First-principles data

ST12 Ge | Tersoff (force field) | shear modulus (VRH average): 22.03 GPa | Hill-averaged Young's modulus: 54.13 GPa | single-crystal elastic constant C11: 87.91 GPa | single-crystal elastic constant C12: 36.91 GPa | single-crystal elastic constant C13: 16.67 GPa | single-crystal elastic constant C33: 31.51 GPa [experiment: Ge (Fd-3m): shear modulus = 54.5 GPa (isotropic aggregate from single-crystal data), Young's modulus = 130.3 GPa (298 K, quasi-isotropic)]
BaMoO2S in #123 | MACE-MPA-0 (machine-learned potential) | shear modulus (VRH average): 47.39 GPa | Hill-averaged Young's modulus: 120.8 GPa | single-crystal elastic constant C11: 192.4 GPa | single-crystal elastic constant C12: 126.9 GPa | single-crystal elastic constant C13: 29.05 GPa | single-crystal elastic constant C33: 118.4 GPa
Co in Im-3m | EAM (force field) (remark: doubtful: the cell is unstable against strain in DFT) | shear modulus (VRH average): 55.39 GPa | Hill-averaged Young's modulus: 152.3 GPa | single-crystal elastic constant C11: 217.4 GPa | single-crystal elastic constant C12: 195.8 GPa | single-crystal elastic constant C44: 137.1 GPa | Poisson's ratio (Voigt–Reuss–Hill average): 0.375 [experiment: Co (P63/mmc): Young's modulus = 210 GPa (in tension), Poisson's ratio = 0.31 (polycrystal, 295 K); Co (ε, hcp, P63/mmc): shear modulus = 77.3 GPa]
Ge3Sn in Cm | GGA-PBE (remark: doubtful) | shear modulus (VRH average): 34.18 GPa | Hill-averaged Young's modulus: 83.74 GPa | Poisson's ratio (Voigt–Reuss–Hill average): 0.225 | Vickers hardness H_V from an empirical formula: 5.162 GPa | longitudinal wave speed c_L in a polycrystal: 4.306 km s⁻¹ | transverse sound velocity v_t of the polycrystalline aggregate: 2.565 km s⁻¹
MgZnO2 in R-3m | rigid-ion Morse (force field) | shear modulus (VRH average): 106.7 GPa | Hill-averaged Young's modulus: 267.1 GPa | total-energy difference E − E_Cm: -95.27 meV/atom
CoCuSn2Ti2 in #156 | PET-OMat-S (machine-learned potential) | shear modulus (VRH average): 43.02 GPa | Hill-averaged Young's modulus: 113.5 GPa | single-crystal elastic constant C11: 191.8 GPa | single-crystal elastic constant C12: 107.7 GPa | single-crystal elastic constant C13: 81.36 GPa | single-crystal elastic constant C33: 99.08 GPa
cubic perovskite BaRuO3 in Pm-3m | PET-OMat-S (machine-learned potential) | shear modulus (VRH average): 70.37 GPa | Hill-averaged Young's modulus: 182.7 GPa | single-crystal elastic constant C11: 232.2 GPa | single-crystal elastic constant C12: 110.1 GPa | single-crystal elastic constant C44: 77.38 GPa
MoSn2 in #180 | GGA-PBE | shear modulus (VRH average): 67.58 GPa | Hill-averaged Young's modulus: 170.1 GPa | single-crystal elastic constant C11: 205.0 GPa | single-crystal elastic constant C12: 61.79 GPa | single-crystal elastic constant C13: 71.64 GPa